Computed values

r²SCAN gives Ru6PtNiSi4 (#6) (remark: doubtful: it includes the strain energy of another functional's geometry) a formation energy of -0.42 eV/atom.

GGA-PBEsol predicts that CuTaSe3 (#38) has a formation energy of -0.27 eV/atom.

MACE-MPA-0 (machine-learned potential) gives ordered MnS0.5Se0.5 (#156) a formation energy of -0.46 eV/atom.

r²SCAN predicts that MgSnV2O8 (#38) (remark: doubtful: it includes the strain energy of another functional's geometry) has a formation energy of -2.12 eV/atom.

MACE-MPA-0 (machine-learned potential) gives MnNi4 (#166) a formation energy of 0.02 eV/atom.

GGA-PBE gives Cs2BaHfS4 (#164) a formation energy of -1.27 eV/atom.

MACE-MPA-0 (machine-learned potential) gives WReSe4 (#187) (remark: doubtful: it includes the strain energy of another functional's geometry) a formation energy of -0.30 eV/atom.

PET-OMat-S+D3(BJ) (machine-learned potential) predicts that ordered Ga0.5Al0.5N (#12) has a formation energy of -0.90 eV/atom.

GGA-PBEsol predicts that NbPtSi (F-43m) has a formation energy of -0.41 eV/atom.

r²SCAN predicts that SnGe2S3 (#12) (remark: doubtful: it includes the strain energy of another functional's geometry) has a formation energy of -0.22 eV/atom.

Experiment gives Pt3Al (P4/mbm) a formation enthalpy of -280 kJ/mol (quoted from the de Boer 1988 and Pretorius 1991 compilations). GGA-PBEsol gives tetragonal Pt3Al (#127) a formation energy of -0.72 eV/atom.

Experiment gives GaTe (C2/m) a formation enthalpy of -78 kJ/mol (298 K, calorimetry). DFT-LDA predicts that GaTe (#216) (remark: doubtful: it includes the strain energy of another functional's geometry) has a formation energy of 0.05 eV/atom.

DFT-LDA gives Cr2BiBr2I (#25) (remark: doubtful: it includes the strain energy of another functional's geometry) a formation energy of -0.28 eV/atom.

GGA-PBE gives ZrWAs2O2 (Cm) a formation energy of -1.18 eV/atom.

GGA-PBEsol predicts that ordered Hg0.25Cd0.75S0.5Se0.5 (#156) has a formation energy of -0.48 eV/atom.

r²SCAN predicts that Mn2PI (#8) (remark: doubtful: it includes the strain energy of another functional's geometry) has a formation energy of -0.58 eV/atom.

DFT-LDA predicts that SnGe3Si2N8 (Pm) has a formation energy of -0.58 eV/atom.

DFT-LDA predicts that ordered Sc0.5In0.5N (#10) (remark: doubtful: it includes the strain energy of another functional's geometry) has a formation energy of -1.12 eV/atom.

r²SCAN predicts that HfMoCP (#156) (remark: doubtful: it includes the strain energy of another functional's geometry) has a formation energy of -0.53 eV/atom.

As measured, AlAs (F-43m) has a formation enthalpy of -120 kJ/mol. PET-OMat-S (machine-learned potential) gives zinc-blende AlAs (F-43m) a formation energy of -0.48 eV/atom.

GGA-PBE predicts that a sheet of GeSe2 has a formation energy of -0.14 eV/atom.

GGA-PBEsol gives Pd3AgSn (#160) a formation energy of 0.02 eV/atom.

r²SCAN gives Hf2VN3 (#164) a formation energy of -1.68 eV/atom.

AM05 predicts that TiPdGe (P-62m) (remark: doubtful: it includes the strain energy of another functional's geometry) has a formation energy of -0.73 eV/atom.

GGA-PBEsol predicts that Au5Sb (#155) (remark: doubtful: it includes the strain energy of another functional's geometry) has a formation energy of 0.03 eV/atom.

GGA-PBE predicts that InScAl2Sb4 (Pmm2) (remark: doubtful: it includes the strain energy of another functional's geometry) has a formation energy of -0.20 eV/atom.

GGA-PBEsol gives Co2HfV2 (#139) a formation energy of 0.06 eV/atom.

rVV10 gives W2Mo2SeTe7 (Pm) a formation energy of -0.12 eV/atom.

PET-OMat-S (machine-learned potential) predicts that a sheet of TaSnSe4 has a formation energy of -0.55 eV/atom.

optB86b-vdW gives CeNi4Sn (Cmmm) (remark: doubtful: it includes the strain energy of another functional's geometry) a formation energy of -0.39 eV/atom.

DFT-LDA predicts that Ge2Ga2Se5 (#164) (remark: doubtful: it includes the strain energy of another functional's geometry) has a formation energy of -0.32 eV/atom.

SevenNet-l3i5 (machine-learned potential) predicts that MgZn2O3 (#164) has a formation energy of -1.77 eV/atom.